Calculated properties

We ran r2SCAN with independent particles and HSE06's gap on As2P2S4 in C2/c and found that its electronic permittivity by independent particles is 5.76, its Abbe number is 10.9, its spread of the onset of absorption between polarisations is 0.18 eV, its limiting solar efficiency of a film 500 nm thick is 4.7 % and its absorption coefficient at 589 nm is 0.00 per μm.

When K2AuSb in Cmcm is calculated with r2SCAN+rVV10 with independent particles and HSE06's gap, the electronic permittivity by independent particles is 7.63, the spread of the onset of absorption between polarisations is 0.47 eV, the limiting solar efficiency of a film 500 nm thick is 20.5 % and the absorption coefficient at 589 nm is 3.37 per μm.

We ran r2SCAN with independent particles and r2SCAN's gap on BaInAsO in Cmc2$_{1}$ (gap: own, wavelength: 589, thickness: 500) and found that its electronic permittivity by independent particles is 7.20.

When SbSI (antimony sulfide iodide) in C2/m is calculated with r2SCAN+rVV10 with independent particles and r2SCAN+rVV10's gap, the electronic permittivity by independent particles is 10.24 and the spread of the onset of absorption between polarisations is 0.20 eV. When SbSI (phase not stated) is measured, the electronic permittivity is 10 (along c, 295 K).

We ran r2SCAN with independent particles and HSE06's gap on K2O in P42/mnm and found that its electronic permittivity by independent particles is 2.89, its spread of the onset of absorption between polarisations is 0.27 eV, its limiting solar efficiency of a film 500 nm thick is 19.1 % and its absorption coefficient at 589 nm is 2.51 per μm.

We ran r2SCAN+rVV10 with independent particles and HSE06's gap on Li$_{4}$(I$_{2}$)(TeO$_{3}$)$_{2}$ in P2$_{1}$/c and found that its electronic permittivity by independent particles is 4.66, its spread of the onset of absorption between polarisations is 0.28 eV, its limiting solar efficiency of a film 500 nm thick is 27.2 % and its absorption coefficient at 589 nm is 2.43 per μm.

When K$_{3}$AuPo$_{2}$ in R$\bar{3}$c (gap: own, wavelength: 589, thickness: 500) is calculated with r2SCAN+rVV10 with independent particles and r2SCAN+rVV10's gap, the electronic permittivity by independent particles is 5.40.

We ran r2SCAN with independent particles and vdW-DF-cx's gap on BaHgS$_{2}$ in Cmc2$_{1}$ and found that its electronic permittivity by independent particles is 7.56 and its spread of the onset of absorption between polarisations is 0.53 eV.

We ran r2SCAN with independent particles and HSE06's gap on Ag$_{2}$W$_{2}$O$_{7}$ (silver ditungstate) in P$\bar{1}$ and found that its electronic permittivity by independent particles is 4.82, its Abbe number is 20.4, its spread of the onset of absorption between polarisations is 0.19 eV and its absorption coefficient at 589 nm is 0.00 per μm.

When Na$_{4}$BaSb$_{2}$ in R$\bar{3}$m is calculated with r2SCAN+rVV10 with independent particles and r2SCAN+rVV10's gap, the electronic permittivity by independent particles is 8.38 and the spread of the onset of absorption between polarisations is 0.09 eV.

We ran an independent-particle absorption spectrum (r2SCAN, shifted to HSE06's gap) on BaCuSbTe3 in Pmn21 and found that its electronic permittivity by independent particles is 8.61, its long-wave birefringence by independent particles is 0.033, its long-wave refractive index by independent particles is 2.93, its spread of the onset of absorption between polarisations is 0.03 eV and its theoretical height of the onset of absorption above the band gap is 0.48 eV.

We ran r2SCAN+rVV10 with independent particles and r2SCAN+rVV10's gap on Rb$_{2}$PtI$_{6}$ (rubidium hexaiodoplatinate) in Fm$\bar{3}$m and found that its electronic permittivity by independent particles is 6.70 and its spread of the onset of absorption between polarisations is 0.00 eV.

We ran r2SCAN with independent particles and optB86b-vdW's gap on GeTe (germanium monotelluride) in Pmn2$_{1}$ and found that its electronic permittivity by independent particles is 43.56 and its spread of the onset of absorption between polarisations is 0.17 eV. As measured, GeTe (R3m) has an electronic permittivity of 36 (295 K).

When 2H-SnS2 in P-3m1 is calculated with r2SCAN+rVV10 with independent particles and r2SCAN+rVV10's gap, the electronic permittivity by independent particles is 7.57 and the spread of the onset of absorption between polarisations is 0.04 eV. When it is measured, the electronic permittivity is 7.6 (in the basal plane).

When Sn$_{3}$F$_{8}$ (tritin octafluoride) in P2$_{1}$/c is calculated with r2SCAN+rVV10 with independent particles and HSE06's gap, the electronic permittivity by independent particles is 2.97, the Abbe number is 27.0, the spread of the onset of absorption between polarisations is 0.15 eV and the absorption coefficient at 589 nm is 0.00 per μm.

We ran r2SCAN with independent particles and HSE06's gap on NaNbMoO$_{6}$ in R3 and found that its electronic permittivity by independent particles is 5.04, its Abbe number is 16.7, its spread of the onset of absorption between polarisations is 0.06 eV and its absorption coefficient at 589 nm is 0.00 per μm.

We ran r2SCAN+rVV10 with independent particles and HSE06's gap on CsAsO2 in Cc (gap: HSE06, wavelength: 589, thickness: 500) and found that its electronic permittivity by independent particles is 3.29.

When BaAlSiH in P3m1 is calculated with r2SCAN with independent particles and r2SCAN's gap, the electronic permittivity by independent particles is 12.41 and the spread of the onset of absorption between polarisations is 0.00 eV.

When ordered Rb$_{0.5}$Na$_{0.5}$Se in P6$_{3}$/mmc is calculated with an independent-particle absorption spectrum (r2SCAN+rVV10, shifted to HSE06's gap), the electronic permittivity by independent particles is 3.80, the long-wave birefringence by independent particles is 0.337, the long-wave refractive index by independent particles is 1.95, the spread of the onset of absorption between polarisations is 0.49 eV and the theoretical height of the onset of absorption above the band gap is 0.03 eV.

We ran r2SCAN with independent particles and HSE06's gap on CaZn$_{2}$P$_{2}$ in P$\bar{3}$m1 (gap: HSE06, wavelength: 589, thickness: 500) and found that its electronic permittivity by independent particles is 9.12.

When LiGe$_{2}$N$_{3}$ in Cmc2$_{1}$ is calculated with r2SCAN+rVV10 with independent particles and HSE06's gap, the electronic permittivity by independent particles is 4.52, the Abbe number is 33.3, the spread of the onset of absorption between polarisations is 0.35 eV and the absorption coefficient at 589 nm is 0.00 per μm.

When GaAsO$_{4}$ (gallium orthoarsenate) in P2$_{1}$/c is calculated with r2SCAN+rVV10 with independent particles and HSE06's gap, the electronic permittivity by independent particles is 3.85, the Abbe number is 38.6, the spread of the onset of absorption between polarisations is 0.80 eV and the absorption coefficient at 589 nm is 0.00 per μm.

When NaMgN in P4/nmm is calculated with r2SCAN+rVV10 with independent particles and r2SCAN+rVV10's gap, the electronic permittivity by independent particles is 5.02 and the spread of the onset of absorption between polarisations is 0.83 eV.

We ran r2SCAN with independent particles and HSE06's gap on KSb(PO4)2 in R-3 and found that its electronic permittivity by independent particles is 2.63, its Abbe number is 54.3, its spread of the onset of absorption between polarisations is 0.16 eV and its absorption coefficient at 589 nm is 0.00 per μm.